DFT results

B11 TiAg (space group P4/nmm), under biaxial strain of +1.5% in the (001) plane by revPBE → volume 18.2 Å³/atom [measured: unstrained TiAg (P4/mmm): volume = 17.17 Å³/atom (diffraction)]
ordered Mg0.5Zn0.5Ag (space group Fm-3m) by PET-OMAD-S (machine-learned potential) → volume 16.2 Å³/atom [measured: volume = 16.78 Å³/atom (diffraction)]
GeSnC2 (space group P-4m2) by PET-MAD-S 1.6+D3(BJ) (machine-learned potential) → volume 13.8 Å³/atom
AlBAs2 (space group R3m), under biaxial strain of -1.5% in the (0001) plane by PBE → volume 18.3 Å³/atom
zinc-blende BP (space group F-43m) by LDA → volume 11.3 Å³/atom [measured: volume = 11.77 Å³/atom (diffraction)]
hexagonal potassium antimonide by PET-OMAD-S (machine-learned potential) → volume 41.7 Å³/atom [measured: volume = 42.02 Å³/atom (diffraction)]
rock-salt tantalum carbide (space group Fm-3m), uniaxial strain ∥ [001]: +1.2% by PBE → volume 11.3 Å³/atom [measured: unstrained TaC (Fm-3m): volume = 11.04 Å³/atom (diffraction)]
cubic lithium antimonide, under biaxial strain of -1.6% in the (001) plane by MS2 → volume 17.0 Å³/atom [measured: unstrained Li3Sb (Fm-3m): volume = 17.64 Å³/atom (diffraction)]